{"compound": "RbAuTe", "space_group": "P63/mmc", "method": "r²SCAN", "magnetic moment per atom [μ_B/atom]": 0.00}
{"compound": "tetragonal Gd2AgAu2", "space_group": "I4mm", "method": "r²SCAN", "ΔEf [eV/atom]": -0.66}
{"compound": "tetragonal ZrVW8", "space_group": "P4/n", "method": "GGA-PBE", "magnetic moment per atom [μ_B/atom]": 0.00}
{"compound": "rhombohedral TlAl3Te5", "space_group": "R3m", "method": "r²SCAN", "volumetric mass density [g cm⁻³]": 4.99, "energy relative to the most stable decomposition products [meV/atom]": 93, "cohesive energy of the solid [eV/atom]": 3.16}
{"compound": "cubic caesium hexafluoromanganate(IV)", "space_group": "Fm-3m", "method": "GGA-PBE", "highest magnetic moment on any atom [μ_B]": 2.39, "μ_0M_s [T]": 0.18, "E(lowest non-FM order) − E(FM) [meV per magnetic atom]": 0.0}
{"compound": "orthorhombic trilithium tantalate", "space_group": "Pnma", "method": "HSE", "ΔEf [eV/atom]": -2.55}
{"compound": "monoclinic CoFeVO5", "space_group": "C2/m", "method": "r2SCAN+U", "highest magnetic moment on any atom [μ_B]": 3.80, "μ_0M_s [T]": 0.00, "E(lowest non-FM order) − E(FM) [meV per magnetic atom]": -56}
{"compound": "tetragonal K2CdPdF6", "space_group": "P4/mmm", "method": "r²SCAN", "magnetic moment per atom [μ_B/atom]": 0.00}
{"compound": "cubic Cs2AgMoCl6", "space_group": "Fm-3m", "method": "r²SCAN", "volumetric mass density [g cm⁻³]": 4.04, "energy relative to the most stable decomposition products [meV/atom]": -11, "cohesive energy of the solid [eV/atom]": 3.37}
{"compound": "monoclinic potassium sulfocyanide", "space_group": "Cm", "method": "r²SCAN", "V/N [Å3/atom]": 25.4, "expt.": "KSCN (Pbcm): volume 20.93 Å³/atom (diffraction)"}
{"compound": "Ra2SnCl6", "space_group": "P31m", "method": "HSE", "calculated band-gap energy [eV]": 4.54}
{"compound": "monoclinic LiCoGaH5", "space_group": "P2_1/m", "method": "r²SCAN", "ΔEf [eV/atom]": -0.14}
{"compound": "rhombohedral CoCr3S6", "space_group": "R3", "method": "r²SCAN", "volumetric mass density [g cm⁻³]": 4.15, "energy relative to the most stable decomposition products [meV/atom]": 55, "cohesive energy of the solid [eV/atom]": 4.16}
{"compound": "orthorhombic MnVF4", "space_group": "Cmmm", "method": "GGA-PBE", "magnetic moment per atom [μ_B/atom]": 0.33}
{"compound": "Na2SnTeO6", "space_group": "P-31c", "method": "r²SCAN", "volumetric mass density [g cm⁻³]": 4.88, "energy relative to the most stable decomposition products [meV/atom]": 33, "cohesive energy of the solid [eV/atom]": 4.12}
{"compound": "orthorhombic RbAgO2", "space_group": "Cmcm", "method": "HSE", "calculated band-gap energy [eV]": 2.75}
{"compound": "tetragonal potassium scandium tetrafluoride", "space_group": "P4/mmm", "method": "r²SCAN", "magnetic moment per atom [μ_B/atom]": 0.00}
{"compound": "monoclinic lithium pertechnetate", "space_group": "P2/c", "system": "spin-paired calculation", "method": "r²SCAN", "volumetric mass density [g cm⁻³]": 4.25, "cohesive energy of the solid [eV/atom]": 4.90}
{"compound": "rhombohedral Na2Li3Ta5S10", "space_group": "R3m", "method": "r²SCAN", "ΔEf [eV/atom]": -1.41}
{"compound": "orthorhombic KCuMnS2", "space_group": "Cccm", "method": "r²SCAN", "volumetric mass density [g cm⁻³]": 3.62, "energy relative to the most stable decomposition products [meV/atom]": 7, "cohesive energy of the solid [eV/atom]": 3.81}
{"compound": "monoclinic Rb3K2Mn3F12", "space_group": "P2", "method": "r2SCAN+U", "volumetric mass density [g cm⁻³]": 3.74, "energy relative to the most stable decomposition products [meV/atom]": 4}
{"compound": "Ag2MgF6", "space_group": "P21/c", "method": "r²SCAN", "volumetric mass density [g cm⁻³]": 4.87, "cohesive energy of the solid [eV/atom]": 3.52}
{"compound": "Ag3AsS3", "space_group": "R3c", "method": "GGA-PBE", "volumetric mass density [g cm⁻³]": 5.14, "energy relative to the most stable decomposition products [meV/atom]": -5, "cohesive energy of the solid [eV/atom]": 2.93, "expt.": "density 5.63 g/cm³ (proustite, single crystal)"}
{"compound": "TlSmS2", "space_group": "R-3m", "method": "GGA-PBE", "ΔEf [eV/atom]": -1.48}